DFT results

compound  symmetry  theory  mean atomic volume [Å³/atom]  expt.
Sc2Au2GeSi  Pm  r²SCAN  20  -
LiRaB3S6  Cc  r²SCAN  23  -
titanium tungsten boride TiWB  Cmcm  r²SCAN  12  -
M-erbium tantalate  -  r²SCAN  12  ErTaO4 (P2/c): volume = 12.17 Å³/atom (diffraction)
cesium telluride Cs3Te22  I4/m  r2SCAN+rVV10  37  -
palladium gold fluoride PdAuF4  C2/c  r²SCAN  16  -
copper sulfate  P-42c  r2SCAN+U  13  CuSO4 (Pnma): volume = 11.27 Å³/atom (100 K, diffraction)
BaGdCuTe2Se  Cmcm  r2SCAN+rVV10  29  -
gold antimonide Au5Sb4  I4/m  r2SCAN+rVV10  24  -
Ag4Ga2Al  P-1  r²SCAN  17  -
Cd(NH3)2I2  C2/m  r2SCAN+rVV10  16  -
strontium rhodium gallium germanide SrRhGa4Ge2  P4/mmm  r²SCAN  19  -